Q: What does AM05 give for a neutral Zn vacancy in LaTh3Zn2 (space group Fmm2) (24-atom cell, from the pure elements) (remark: doubtful: it includes the strain energy of another functional's geometry)?
A: The E_form is 1.42 eV.

Task: estimate the PW91 result for the (110) surface of bcc Fe (space group Im-3m) (6.0 Å film).
Answer: calculated bandgap 0.00 eV
Experiment gives bulk Fe (Im-3m) a band gap of 0 eV (a metal, no gap).

Q: What does PBE+D3(BJ) give for P substituting for Te in Sb2Se2Te (space group R3m) (1 in 7)?
A: The calculated occupied-unoccupied gap is 0.000 eV.

Q: What does DFT-r2SCAN give for tantalum replacing niobium (site 5 of 8) in monoclinic Nb₂CN (space group Pm, #6) (1-in-16 replacement) (remark: doubtful: the cells may differ in a second way, such as a distortion that only some of them made, so their differences needn't come from the stated change)?
A: The electronic DOS in a window of about ±0.4 eV centered on the Fermi energy is 0.342 states/eV per atom.

Q: What does HSE06@PBE give for a sheet of rhombohedral NbBiC₂ (space group R3m, #160) (1L) (remark: doubtful)?
A: The CBM depth below vacuum is 4.58 eV.

Q: What does rev-vdW-DF2 give for a tetragonal Cu₂BaS₂(100) slab (3.9 Å thick film) (remark: doubtful: it includes the strain energy of another functional's geometry)?
A: The specific surface energy is 0.78 J m⁻².

Task: estimate the r2SCAN+D3(BJ) result for bismuth replacing selenium (site 3 of 4) in trigonal Ga₃InSe₄ (space group P3m1, #156) (1-in-16 replacement) (remark: doubtful: it includes the strain energy of another functional's geometry).
Answer: ΔE_sub 2.34 eV

Task: estimate the HSE06@PBE result for trigonal ZnCd₂STe₂ (space group P3m1, #156).
Answer: calculated minimum direct band gap 1.019 eV

Q: What does MEAM (force field) give for rhombohedral PtFe (space group R3̄m, #166)?
A: The volume per atom is 13.5 A^3/atom.
Experiment gives PtFe (P4/mmm) a volume of 13.70 Å³/atom (diffraction).

Task: estimate the MACE-MPA-0 (machine-learned potential) result for a monoclinic CrCoSi₂(001) slab (space group P2₁, #4) (4.6 Å thick film).
Answer: specific surface energy 2.13 J m⁻²

Q: What does DFT-PBE give for phosphorus replacing sulfur in cubic ZnS (1-in-16 replacement)?
A: The calculated width of the largest electronic gap close to EF is 1.851 eV and the calculated occupied-unoccupied gap is 0.000 eV.
Experimentally, undoped ZnS (sphalerite, F-43m) has a band gap of 3.6 eV (at Γ).

Q: What does MACE-MPA-0 (machine-learned potential) give for hafnium replacing lanthanum in hexagonal La₂O₃ (1-in-12 replacement)?
A: The ΔE_sub is 0.82 eV.

Task: estimate the DFT-PBEsol result for aluminum replacing tantalum in trigonal TaSi₂C₃ (space group P3m1, #156) (1-in-4 replacement) (remark: doubtful: the average over energy may be far from the value at the Fermi level itself, and can even change the other way).
Answer: electronic DOS in a window of about ±0.4 eV centered on the Fermi energy 0.187 states/eV per atom

Task: estimate the DFT-HSE06 result for a neutral bismuth vacancy defect in cubic BiNa₃Se₄ (space group I4̄3m, #217) (cell size N_atoms = 32) (remark: doubtful).
Answer: net spin magnetization integrated over the cell 0.498 μ_B and largest on-site spin moment 0.048 μ_B

Task: estimate the DFT-r2SCAN result for a (110) film of FeCo (approximately 8 Å thick).
Answer: electronic DOS in a window of about ±0.2 eV centered on the Fermi energy 0.447 states/eV per atom, spin polarisation near the Fermi level -38.73 % and largest on-site spin moment 3.151 μ_B

Q: What does DFT-PBE give for β′-ZnAu?
A: The lattice constant a is 3.186 Å, the D_calc is 13.47 g/cc, the average nearest-neighbor distance is 2.759 Å and the average distance d_avg from Au to the 8 nearest atoms is 2.759 Å.
Measurements on it find a = 3.14 Å (B2).

Task: estimate the DFT-r2SCAN result for a tetragonal Cu₂AgNi(100) slab (space group I4̄m2, #119) (5.5 Å thick film).
Answer: electronic DOS in a window of about ±0.2 eV centered on the Fermi energy 0.623 states/eV per atom

Q: What does DFT-PBEsol give for a sheet of Sn2Ge3S7Se3 (remark: doubtful)?
A: The valence band maximum below the vacuum level is 5.99 eV.

Task: estimate the DFT-r2SCAN result for an ilmenite TiNiO₃(0001) slab (4.5 Å thick film) (remark: not the ground state).
Answer: valence band maximum below the vacuum level 2.32 eV

Q: What does MACE-MPA-0 (machine-learned potential) give for AlBN2 (space group P3m1)?
A: The formation enthalpy is -0.97 eV per atom.

Task: estimate the DFT-PBEsol result for TaWMo (space group Fmm2).
Answer: volume per atom 16.1 A^3/atom

Task: estimate the SevenNet-l3i5 (machine-learned potential) result for the (001) surface of karrooite (Ti₂MgO₅) (space group Cmcm, #63) (15.0 Å thick film).
Answer: specific surface energy 1.05 J m⁻²

Q: What does optB88-vdW give for a rhombohedral AlAg(112̄0) slab (space group R3̄m, #166) (7.4 Å thick film) (remark: doubtful: it includes the strain energy of another functional's geometry)?
A: The specific surface energy is 0.89 J m⁻².

Task: estimate the DFT-r2SCAN result for Ag (space group Fm-3m) (remark: doubtful).
Answer: electronic DOS in a window of about ±0.4 eV centered on the Fermi energy 0.274 states/eV per atom